Calculated properties

## Sc4Sr3O9 (space group R-3)
HSE06 results
volume: 14 Å³/atom

## ZrCuSi2 (space group P4/nmm)
r2SCAN results
volume: 15 Å³/atom

## ScLuTe (space group P4/nmm)
LDA results
volume: 22 Å³/atom

## AlTi2C (space group R-3m)
r2SCAN+SOC results
volume: 14 Å³/atom

## TiAg3NaS4 (space group P-43m)
PBEsol results
volume: 23 Å³/atom

## SrLaGa4 (space group I-4m2)
r2SCAN results
volume: 24 Å³/atom

## AlZn2Nb (space group P4/mmm)
optB86b-vdW results
volume: 15 Å³/atom

## YAg2Al3 (space group P6/mmm)
MACE-MPA-0 (machine-learned potential) results
volume: 19 Å³/atom

## Sr2SiAl7 (space group P-4m2)
mBEEF results
volume: 22 Å³/atom

## RhYSe (space group F-43m)
rSCAN results
volume: 21 Å³/atom

## SnMgO3 (space group P21/m), -1.5% (001) biaxial strain
optB88-vdW results
volume: 14 Å³/atom

## MoTa3 (space group Immm)
HSE03 results
volume: 17 Å³/atom

## Cs2SeF2Br4 (space group I4/mmm)
rMS-RPBEl results
volume: 40 Å³/atom

## Ni2CoCr (space group P4/mmm)
MACE-MPA-0 (machine-learned potential) results
volume: 11 Å³/atom

## AuPd3 (space group I4/mmm), under 4 GPa pressure
r2SCAN results
volume: 15 Å³/atom

## anti-rutile Ti2N, -1% (110) biaxial strain
LDA results
volume: 12 Å³/atom
observed: unstrained Ti2N (P42/mnm): volume 12.37 Å³/atom (diffraction)

## AuAgBeGeO4 (space group I-4)
vdW-DF3-opt2 results
volume: 12 Å³/atom

## Mn2Co4Al3In3 (space group I4/mmm)
r2SCAN+rVV10 results
volume: 14 Å³/atom

## Y5Te (space group P4/mmm)
r2SCAN results
volume: 31 Å³/atom

## Cu2B2STe2Se (space group C2)
r2SCAN results
volume: 18 Å³/atom

## chalcopyrite AlAgS2 (space group I-42d), +2.4% (001) biaxial strain
r2SCAN results
volume: 21 Å³/atom
observed: unstrained AlAgS2 (I-42d): volume 20.80 Å³/atom (diffraction)

## ZrSc4Zn (space group P4/mmm)
PBEsol results
volume: 22 Å³/atom

## CoBe5 (space group F-43m)
MACE-MPA-0 (machine-learned potential) results
volume: 8 Å³/atom

## BiLaO2Cl2 (space group P4mm)
r2SCAN results
volume: 19 Å³/atom

## Bi5SbWO12 (space group P1)
PBEsol results
volume: 15 Å³/atom

## XeF2 (space group I4/mmm), under 4 GPa pressure
PET-OMAD-S+D3(BJ) (machine-learned potential) results
volume: 17 Å³/atom

## Co2LaB2 (space group I4/mmm), -3% (001) biaxial strain
MACE-MPA-0 (machine-learned potential) results
volume: 13 Å³/atom

## NaIrTe2 (space group P63/mmc), -0.75% biaxial strain in the (0001) plane
HSE06 results
volume: 26 Å³/atom

## Ag3Si (space group Cmmm)
r2SCAN+SOC results
volume: 17 Å³/atom

## Ti4TaV3Mn2 (space group Amm2), +2% uniaxial strain along [100]
HSE06 results
volume: 15 Å³/atom

## Mo3V5 (space group Cmmm)
r2SCAN+SOC results
volume: 14 Å³/atom

## SnTi2N (space group R-3m)
PET-MAD-S 1.6 (machine-learned potential) results
volume: 15 Å³/atom